GW (G0W0@PBE) run on cubic ordered MgSe0.75S0.25 (No. 221) finished: calculated VBM–CBM gap = 2.97 eV
HSE06 run on hexagonal AlInO3 (No. 194) finished: calculated VBM–CBM gap = 4.02 eV
GW (G0W0@PBE) run on tetragonal ordered Hf0.5Ti0.5O2 (No. 115) finished: calculated VBM–CBM gap = 3.96 eV; vs measured: Hf0.5Ti0.5O2 (orthorhombic, Pbcn): optical gap 3.42 eV (film, annealed, indirect allowed transition, XPS Hf:Ti 0.38:0.62, optical absorption)
GW (G0W0@LDA) run on YScAlN3 (P3m1) finished: calculated VBM–CBM gap = 1.23 eV
PW91 run on tetragonal SnCsClI2 (No. 123), at 1 GPa finished: calculated VBM–CBM gap = 0.26 eV
LAK run on B2 TiRu (Pm-3m) finished: calculated VBM–CBM gap = 0.00 eV; vs measured: band gap 0 eV (B2, a metal, no gap)
revPBE run on rhombohedral BaTiO3 (R3m), +0.8% uniaxial strain along [0001] finished: calculated VBM–CBM gap = 2.45 eV; vs measured: unstrained BaTiO3 (P4mm): band gap 3.15 eV
HSE06 run on hexagonal CuK5Se3 (No. 189) finished: calculated VBM–CBM gap = 1.60 eV
r2SCAN run on hexagonal ordered W0.25Mo0.75Te2 (No. 187) finished: calculated VBM–CBM gap = 0.82 eV
HSE06@PBE run on rhombohedral SnCO4 (No. 166) finished: calculated VBM–CBM gap = 3.66 eV
PBE run on monoclinic Li2H2SeO5 (No. 4), -0.8% uniaxial strain along [001] finished: calculated VBM–CBM gap = 4.14 eV
r2SCAN run on monoclinic WTa3ZrC5 (No. 8), +1.5% biaxial strain in the (010) plane finished: calculated VBM–CBM gap = 0.00 eV
LDA run on tetragonal ZnPb4Se5 (No. 139) finished: calculated VBM–CBM gap = 0.23 eV
HSE06 run on BeSe (Fm-3m) finished: calculated VBM–CBM gap = 0.61 eV; vs measured: BeSe (F-43m): band gap 4.0 eV
HSE06 run on Ba2LiOsO6 (Fm-3m) finished: calculated VBM–CBM gap = 0.00 eV
PBEsol run on tetragonal ordered Nb0.8Ta0.2N (No. 139) finished: calculated VBM–CBM gap = 0.00 eV
HSE06@PBE run on Li2TaNbS6 (R3) finished: calculated VBM–CBM gap = 1.77 eV
PBEsol run on tetragonal Ni2HfSi2 (No. 139), -1% uniaxial strain along [001] finished: calculated VBM–CBM gap = 0.00 eV
HSE06 run on monoclinic Ge3Sc2Se3Te3 (No. 12), at 0.5 GPa finished: calculated VBM–CBM gap = 0.82 eV
PBE run on cubic PdFeV6 (No. 200) finished: calculated VBM–CBM gap = 0.00 eV
r2SCAN+D3(BJ)-ATM run on rhombohedral ordered ZnS0.6Se0.4 (No. 160), at 3 GPa finished: calculated VBM–CBM gap = 2.28 eV
PBE+D3(BJ) run on trigonal HfSnS4 (No. 156), on the lattice of SnPtS4 finished: calculated VBM–CBM gap = 0.60 eV
LDA run on open-framework Si (Si24) (No. 63) finished: calculated VBM–CBM gap = 0.39 eV; vs measured: band gap 1.29 eV (powder, optical absorption edge)
PBE run on orthorhombic CaSbCl (No. 69) finished: calculated VBM–CBM gap = 0.00 eV